Task: estimate the DFT-LDA result for ordered Rb0.5Li0.5TaO3 (Fm-3m) (remark: doubtful).
Answer: hole effective mass (harmonic mean over directions) 1.510 m₀

Q: What does PBE+U give for Ba2InCrO5 (Ima2)?
A: The volume per atom is 17 Å³/atom.

Task: estimate the GGA-PBEsol result for TeO2 (P43212).
Answer: volume per atom 14 Å³/atom
When it is measured, the volume is 14.70 Å³/atom (diffraction).

Task: estimate the r²SCAN result for InBP2 (P3m1) (remark: doubtful: it includes the strain energy of another functional's geometry).
Answer: enthalpy of formation 0.0 eV per atom

Task: estimate the PBE+D3 result for a nanosheet of arsenic tritelluride.
Answer: EA 4.2 eV

Q: What does GGA-PBEsol give for ScP2S4I (P4/mmm) (at 1.5 GPa)?
A: The volume per atom is 23 Å³/atom.

Q: What does WC give for CaMn2Pb2 (I4/mmm) (spins alternating (100) planes)?
A: The net spin moment is 0.0 μ_B/atom.

Task: estimate the SevenNet-0+D3(BJ) (machine-learned potential) result for ordered CuIn0.5Al0.5O2 (P-3m1) (+0.8% biaxial strain in the (0001) plane).
Answer: volume per atom 12 Å³/atom

Q: What does GGA-PBE give for a nanosheet of SrBi2O4?
A: The CBM effective mass is 0.79 m₀.

Q: What does r²SCAN give for PdNi7Ge4Si4 (Pm)?
A: The lattice parameter a is 5.310 Å, the lattice constant b is 6.778 Å, the c-axis lattice parameter is 5.772 Å, the D_calc is 7.355 g cm⁻³, the average distance from each atom to its closest neighbor is 2.304 Å and the lattice parameter β (conventional cell) is 90.15 degrees.

Task: estimate the HSE06@PBE result for CdGa2GeN4 (I-4) (+0.75% biaxial strain in the (001) plane).
Answer: theoretical lowest direct band-gap energy E_dir 2.042 eV

Task: estimate the GGA-PBE result for NaInS2 (I-42d).
Answer: hole effective mass (harmonic mean over directions) 0.674 m₀

Q: What does PET-OMat-S (machine-learned potential) give for Li3Ge2 (P4/mbm) (remark: without LO-TO splitting)?
A: The highest phonon wavenumber at q = 0 (without LO–TO splitting) is 396 cm-1.

Task: estimate the PET-OMAD-S (machine-learned potential) result for ordered Ti2In0.5Al0.5C (P-6m2).
Answer: arithmetic mean of the Voigt and Reuss shear moduli 93.15 GPa, Young's modulus (Voigt–Reuss–Hill average) 225.5 GPa, elastic tensor component C11 269.0 GPa, elastic tensor component C12 72.91 GPa, elastic tensor component C13 61.81 GPa and elastic tensor component C33 240.2 GPa

Q: What does revPBE+D3(BJ) give for SiS2 (P21/c) (+1.5% biaxial strain in the (100) plane)?
A: The strain energy per atom is 2.574 meV/atom and the average in-plane stress (tensile positive) is 1.240 GPa.

Task: estimate the MACE-MPA-0 (machine-learned potential) result for ScLuTi2O6 (P-3m1).
Answer: wavenumber of the lowest-lying optical phonon at the Brillouin zone centre (negative if imaginary) 69.54 cm-1

Task: estimate the PET-OMat-S (machine-learned potential) result for ordered In0.75Ga0.25P (R3m) (remark: without LO-TO splitting).
Answer: highest phonon wavenumber at q = 0 (without LO–TO splitting) 345 cm-1

Q: What does GFN1-xTB (tight binding) give for Ga3P2As (Imm2) (+2.4% uniaxial strain along [001])?
A: The strain energy per atom is 2.828 meV/atom and the uniaxial stress (+ tensile, − compressive) is 1.681 GPa.

Q: What does GGA-PBE give for elemental silver?
A: The Poisson's ratio νH in the Hill approximation is 0.363, the vL (polycrystal) is 3.587 km/s, the transverse wave speed cT in a polycrystalline solid is 1.662 km/s and the elastic Debye temperature θD is 213.4 K.
In experiments on it, the Poisson's ratio is 0.366 (300 K), the longitudinal speed of sound is 3.65 km/s (isotropic), the transverse speed of sound is 1.59 km/s (293 K, isotropic solid) and the Debye temperature is 225 K (fcc).

Task: estimate the WC result for NbZrCrN3 (I4mm) (remark: not the ground state).
Answer: electronic density of states near the Fermi level (within about 0.2 eV) 0.362 states/eV per atom, spin polarization near EF -2.52 % and highest spin moment of any atom 2.656 μ_B

Q: What does r2SCAN+SOC give for galena (lead(II) sulfide) (+1.2% shear strain between [001] and [110])?
A: The strain energy per atom is 0.241 meV/atom and the tangential stress is 0.241 GPa.

Q: What does PET-MAD-S 1.6 (machine-learned potential) give for ordered In0.25Ga0.25Al0.5P0.75As0.25 (Amm2) (Amm2 order with 100% unlike pairs)?
A: The energy per atom referenced to the Pmm2 atomic arrangement is -1.375 meV/atom.

Q: What does GGA-PBE give for Ba3HfSn2O9 (P4/mmm)?
A: The D_calc is 7.302 g cm⁻³, the average distance from each atom to its closest neighbor is 2.266 Å, the lattice parameter a is 4.199 Å, the c-axis lattice parameter is 12.54 Å and the Sn-site bond length averaged over the 5 nearest neighbours is 2.095 Å.

Q: What does GFN1-xTB (tight binding) give for a nanosheet of boron nitride?
A: The theoretical lowest direct band-gap energy E_dir is 4.208 eV.

Task: estimate the PBE+D3(BJ) result for ScIn2P2Bi (P-6m2).
Answer: D_calc 5.123 g cm⁻³, average distance from each atom to its closest neighbor 2.711 Å, lattice parameter a 4.656 Å, c-axis lattice parameter 9.418 Å and Bi-site bond length averaged over the 5 nearest neighbours 2.887 Å

Q: What does GGA-PBE give for Fe4Pd2AlBi (R3m)?
A: The net spin moment is 1.3 μ_B/atom.

Q: What does GGA-PBEsol give for RbZrFeAs2 (I-4m2) (spins alternating (001) planes)?
A: The theoretical Eg is 0.0 eV.

Task: estimate the GGA-PBE result for ZnIn6SiN8 (P3m1).
Answer: enthalpy of formation -0.1 eV per atom

Task: estimate the GGA-PBE result for silicon.
Answer: K0 89 GPa
As measured, it has a bulk modulus of 98 GPa (isothermal).

Task: estimate the GGA-PBE result for LiCrRu2 (Fm-3m) (-0.5% biaxial strain in the (001) plane).
Answer: volume per atom 12 Å³/atom

Q: What does revTPSS give for ScInAl2O6 (R3)?
A: The CBM effective mass is 0.38 m₀.

Q: What does PBE+U give for HfZr2TiS8 (Pmm2)?
A: The highest spin moment of any atom is 0.296 μ_B.